According to SevenNet-0 (machine-learned potential), Li₂SnGeSe₃S (Cm) ((100) plane strained biaxially by -0.8%) has a volume of 24.5 Å3/atom.

According to PBEsol, Fr₂WOCl₅ (I4mm) has a volume of 30.0 Å3/atom.

At the LDA level, RhCu₃ (P6̄m2) shows a volume of 11.7 Å3/atom.

According to PBEsol, InB₃N₄ (P4̄m2) has a volume of 7.7 Å3/atom.

According to optB86b-vdW, B2 TiRu has a volume of 14.3 Å3/atom. In experiments on it, the volume is 14.47 Å³/atom (diffraction).

According to PET-OMAD-S (machine-learned potential), MgHg₂Zn₂S₅ (Imm2) has a volume of 22.2 Å3/atom.

At the HSE06 level, ZnGaSnBi3 (C2) shows a volume of 34.0 Å3/atom.

At the AM05 level, La₂NiZn (Amm2) ((001) plane strained biaxially by +3%) shows a volume of 24.1 Å3/atom.

According to PBEsol, CuFe (Cmmm) has a volume of 11.2 Å3/atom.

According to Hartree-Fock, Cs₄Sn₄Br₅Cl₇ (Pm) has a volume of 41.8 Å3/atom.

According to MACE-MPA-0 (machine-learned potential), ScCoFeGe₂ (F222) has a volume of 14.9 Å3/atom.

At the MACE-MPA-0+D3(BJ) (machine-learned potential) level, aluminum niobate (P2₁/c) shows a volume of 10.6 Å3/atom.